As measured, undoped WBa2O5 (Pnma) has a band gap of 3.9 eV (powder, UV-vis diffuse reflectance). Calculations on substitutional S on the O site (S_O) (site 3 of 4) in WBa₂O₅ in Pnma (1/20 substitution) with hybrid DFT (HSE06) yield a calculated largest energy gap near the Fermi level of 3.154 eV and a calculated HOMO-LUMO gap of 3.154 eV.

With hybrid DFT (HSE06), we obtain for the (10-10) facet of Zn₂Ti Laves phase (13.0-Å-thick slab) (remark: doubtful) a work function φ of 4.08 eV.

Calculations on a neutral vacancy on the Ti sublattice (V_Ti) (site 1 of 2) in Ti₃Sc in Pmmn (32-atom simulation cell, Ti-rich chemical potentials) with DFT (PBEsol) yield a formation energy of 2.23 eV.

With HSEsol, we obtain for the (100) facet of ZnPt₂Rh in I4/mmm (3.8-Å-thick slab) (remark: doubtful) a work function φ of 5.21 eV.

Calculations on a neutral vacancy on the Au sublattice (V_Au) in AuPt₂Mg₃ in P4/mmm (54 atoms per supercell) with DFT (PBEsol) (remark: doubtful) yield a N(E) within ~0.4 eV of EF of 0.257 states/eV per atom.

Calculations on SnCo₂Mn₄Si in P-4m2 with DFT (r2SCAN) yield a N(E) within ~0.4 eV of EF of 0.819 states/eV per atom, a spin polarization ratio near the Fermi energy of -42.80 % and a maximum local spin moment of 3.298 μB.

With HSE06+D3(BJ), we obtain for a neutral vacancy on the Pb sublattice (V_Pb) in CdPbBr₂I₂ in C2/m (36-atom supercell, elemental reference states) (remark: doubtful: it includes the strain energy of another functional's geometry) a formation energy of 4.61 eV.

With HISS, we obtain for triclinic CaSi₂O₅ a calculated largest energy gap near the Fermi level of 8.066 eV and a calculated HOMO-LUMO gap of 8.066 eV.